Calculated properties

Task: estimate the HSE06 result for AlAuS₂ (space group R-3m).
Answer: theoretical Eg 2.44 eV

Q: What does HSE06 give for layered LiCrO2 (space group R-3m)?
A: The theoretical Eg is 5.01 eV.

Task: estimate the HSE06 result for F₄GaHg (space group P-1).
Answer: theoretical Eg 3.40 eV

Task: estimate the HSE06 result for Hg2SnBr6 (space group P-1).
Answer: theoretical Eg 2.27 eV

Task: estimate the GW (G0W0@r²SCAN) result for F₆Hg₃O₂Si (space group P-3m1).
Answer: theoretical Eg 4.00 eV

Q: What does HSE06 give for NaO₃RbSi (space group Pc)?
A: The theoretical Eg is 5.69 eV.

Q: What does DD-r²SCANH with spin-orbit coupling give for AlAs₂Li₂Na (space group I-42d)?
A: The theoretical Eg is 2.39 eV.

Q: What does HSE06 give for BrKPb₂Se₂ (space group I4/mmm)?
A: The theoretical Eg is 1.63 eV.

Task: estimate the HSE06 result for OSn (space group P2₁3).
Answer: theoretical Eg 2.81 eV
When OSn (P4/nmm) is measured, the band gap is 0.7 eV (indirect, approximate).

Task: estimate the HSE06 result for AsGe (space group R3m).
Answer: theoretical Eg 0.22 eV
As measured, AsGe (monoclinic layered, C2/m) has a band gap of 0.8 eV (single crystal, 77 K, scanning tunnelling spectroscopy).

Task: estimate the DD-r²SCANH with spin-orbit coupling result for Cs2LiPS4 (space group Imm2).
Answer: theoretical Eg 5.18 eV

Task: estimate the HSE06 result for TlCrSnS4 (space group P2/m).
Answer: theoretical Eg 1.22 eV

Task: estimate the r2SCAN result for cubic Na3SbSe4 (space group I-43m).
Answer: theoretical Eg 1.44 eV

Q: What does HSE06 give for orthorhombic N₂SiZn?
A: The theoretical Eg is 4.85 eV.

Q: What does HSE06 give for Li₈O₆Pb (space group R-3)?
A: The theoretical Eg is 4.09 eV.

Task: estimate the HSE06 result for Rb6W2MoO12 (space group Fddd).
Answer: theoretical Eg 6.05 eV